Computed values

* K3SbSe3S (No. 161): DFT-HSE06 computed band gap Eg 2.57 eV
* barium strontium hydride BaSrH3 (No. 221): BEEF-vdW computed band gap Eg 0.00 eV
* TeO2 (Pnma): DFT-HSE06 computed band gap Eg 4.26 eV [expt.: TeO2 (P41212): optical gap = 3.69 eV (from a Tauc plot for an indirect gap, at room temperature, by diffuse reflectance, on a powder)]
* mercury tin selenide Hg2SnSe4 (No. 7): DFT-HSE06 computed band gap Eg 1.13 eV
* LiThCu4 (F-43m): DFT-PBE computed band gap Eg 0.00 eV
* sodium nickel sulfide Na2Ni3S4 (No. 69): DFT-HSE06 computed band gap Eg 1.70 eV
* Be (P63/mmc): r2SCAN+rVV10 computed band gap Eg 0.00 eV [expt.: Be (α): band gap = 0 eV (a metal, no gap)]
* barium copper sulfide BaCu2S2 (No. 164): DFT-r2SCAN computed band gap Eg 1.14 eV [expt.: BaCu2S2 (α, Pnma): band gap = 2.3 eV]